First-principles data

| Formula | Symmetry | System | observed | Theory | Remark | Result |
|---|---|---|---|---|---|---|
| ZnHOF | No. 160 | initial space group Cm | - | RPA@r2SCAN | - | energy relative to the R3m structure -1.52 meV/atom |
| Fe3RuAl8 | No. 71 | - | - | DFT (r2SCAN) | - | bulk modulus 169 GPa |
| TlHSe | No. 107 | - | - | HSEsol | - | computed band gap 1.9 eV |
| platinum(II) sulfide | No. 84 | (001) biaxial strain, ε = -1.5% | - | DFT (PBEsol) | - | energy relative to the unstrained cell 6.069 meV/atom; mean in-plane stress, positive in tension -3.913 GPa |
| ordered Mg0.8Zn0.2Se | No. 119 | - | - | WC | - | formation energy -1.1 eV/atom |
| SrBiBS4 | No. 12 | - | - | DFT (r2SCAN) | - | lattice constant a 14.46 Å; lattice constant b 6.200 Å; lattice constant c 7.598 Å; density 4.345 g/cm³; mean distance to the nearest neighbour 2.190 Å; β of the conventional cell 102.2 ° |
| Y3CuAl5 | No. 189 | - | - | DFT (PBEsol) | - | density of states within about 0.2 eV of the Fermi level 0.418 states/eV per atom; shear modulus (Hill average) 57.11 GPa; Young's modulus (Hill average) 139.6 GPa; elastic constant C11 142.4 GPa; elastic constant C12 51.39 GPa; elastic constant C13 57.64 GPa |
| Hf2ZrS2Se4 | C2/m | -2% biaxial strain in the (001) plane | - | HSE06+D3(BJ) | - | computed smallest direct gap 1.029 eV; energy relative to the unstrained cell 5.580 meV/atom; mean in-plane stress, positive in tension -2.044 GPa |
| Fr2Li3Cl5 | No. 12 | - | - | hybrid DFT (HSE06) | - | formation energy -2.0 eV/atom |
| InGaS2Se | No. 8 | - | - | DFT-LDA | - | volume 23 Å³/atom |
| TaMoSi2C4 | No. 156 | under 4 GPa | - | DFT-LDA | - | computed band gap 0.0 eV |
| ordered Si0.75Ge0.25S1.5Se0.5 | No. 1 | - | - | DFT-LDA | doubtful: it includes the strain energy of another functional's geometry | energy of mixing from Si2S3Se and Ge2S3Se in the Cm structure 2.943 meV/atom |
| barium orthosilicate | No. 70 | - | - | DFT (r2SCAN) | - | static dielectric constant 10 |
| TaWPt6 | P-6m2 | - | - | DFT (r2SCAN) | - | density of states within about 0.2 eV of the Fermi level 0.402 states/eV per atom |
| MnPd | No. 123 | - | volume 14.84 Å³/atom (diffraction) | DFT (r2SCAN) | - | volume 15 Å³/atom |
| Hf2TiNi | P4mm | - | - | HSEsol | - | density of states within about 0.2 eV of the Fermi level 0.782 states/eV per atom; mean Fermi velocity 3.227 10⁵ m/s |